First-principles data

crystal  space group  experiment  functional  volume per atom [Å3/atom]
Ba4Y4Sb3As  Amm2  -  MACE-MPA-0 (machine-learned potential)  35.1
tin(II) chloride (SnCl₂)  C2/m  SnCl2 (Pnma): volume 26.49 Å³/atom (diffraction)  r2SCAN+rVV10  27.0
BiScTe  P4/nmm  -  PET-MAD-S 1.6 (machine-learned potential)  27.4
LN-type zinc metastannate  -  -  WC  11.5
La2SnO5  Pbam  -  PBEsol  13.4
Cs2RbAg3As2  R-3m  -  LDA  29.5
AlMoRh₂  P4/mmm  -  PBEsol  13.7
corundum-type gallium(III) oxide  -  Ga2O3 (C2/m): volume 10.44 Å³/atom (273 K, diffraction)  r²SCAN  9.7
AuNiSn₄  P4/mmm  -  PBEsol  22.3
AlAs₂B₂P  Imm2  -  PET-OMAD-S (machine-learned potential)  15.6
AuBiPd₂  Fm-3m  -  PBEsol  17.7
Cu₅Pt₆W  Cmmm  -  PBEsol  13.6
GaIr₂Ti  I4/mmm  -  r2SCAN+SOC  14.3
Bi₂CoLa₄  Cmmm  -  SevenNet-0 (machine-learned potential)  30.8
AtCoO₆Ra  P312  -  r2SCAN+rVV10  15.5
Cu₂V  I4/mmm  -  r2SCAN+D3(BJ)-ATM  11.9